Simulation summary

rhombohedral Zr2Nb2CN3 (space group R3m) by DFT-r2SCAN -> average volume per atom 12 Å³/atom
triclinic PtTeSeS3 (space group P1) by HSE06+D3(BJ) -> average volume per atom 21 Å³/atom
tetragonal BeZnSn2As4 (space group I-42m) by DFT-PBEsol -> average volume per atom 23 Å³/atom
tetragonal ScHfTaO6 (space group P4_2nm) by MACE-MPA-0 (machine-learned potential) -> average volume per atom 12 Å³/atom
tetragonal ordered Sr0.5Ca0.5CrO4 (space group I-4m2) by DFT-r2SCAN -> average volume per atom 15 Å³/atom
Ag2GaS3 (space group Cc) by DFT-PBEsol -> average volume per atom 21 Å³/atom
CsCl-type iron monosilicide by rMS-RPBEl -> average volume per atom 10 Å³/atom
orthorhombic CoB (cobalt monoboride) (space group Cmcm) by DFT-PBEsol -> average volume per atom 8 Å³/atom [measured: CoB (Pnma): volume 7.86 Å³/atom (diffraction)]
orthorhombic ordered In0.75Ga0.25P0.75Sb0.25 (space group Amm2) by DFT-HSE06 -> average volume per atom 26 Å³/atom
Sn2PSe2 (space group C2/m) by r2SCAN+D3(BJ) -> average volume per atom 24 Å³/atom
monoclinic ordered AgGa2AsSe0.5S1.5 (space group C2) by PET-OMat-S (machine-learned potential) -> average volume per atom 23 Å³/atom
orthorhombic CsSr2BiO5 (space group Immm) by vdW-DF3-opt1 -> average volume per atom 17 Å³/atom
monoclinic Pt4NiCu5 (space group C2/m) by EAM (force field) -> average volume per atom 12 Å³/atom
tetragonal Pb2CdSSe2 (space group I4mm) by PET-OMat-S (machine-learned potential) -> average volume per atom 27 Å³/atom
tetragonal Mn2VGeN (space group I4/mcm) by DFT-PBEsol -> average volume per atom 11 Å³/atom
orthorhombic BaPt2P (space group Fddd) by PET-MAD-S 1.6 (machine-learned potential) -> average volume per atom 26 Å³/atom
cubic MnSb2 (manganese diantimonide) (space group Pa-3) by SevenNet-0 (machine-learned potential) -> average volume per atom 21 Å³/atom
Cu3Au-type MgPt3 by DFT-PBEsol -> average volume per atom 15 Å³/atom [measured: MgPt3 (P4/mmm): volume 14.00 Å³/atom (diffraction)]
trigonal BaCoO2 (space group P3_121) by DFT-HSE06 -> average volume per atom 17 Å³/atom [measured: volume 16.62 Å³/atom (diffraction)]
cubic GeP2 (germanium diphosphide) (space group Pa-3) by DFT-r2SCAN -> average volume per atom 18 Å³/atom
orthorhombic Mg3Zn5S3O2SeTe2 (space group Pmm2) by DFT-PBEsol -> average volume per atom 20 Å³/atom
monoclinic ordered AgSe0.5S1.5 (space group Cc) by DFT-r2SCAN -> average volume per atom 22 Å³/atom
orthorhombic V6Cr5In (space group Immm) by SevenNet-l3i5 (machine-learned potential) -> average volume per atom 13 Å³/atom
Cu3Au5In (space group Imm2) by SOGGA -> average volume per atom 15 Å³/atom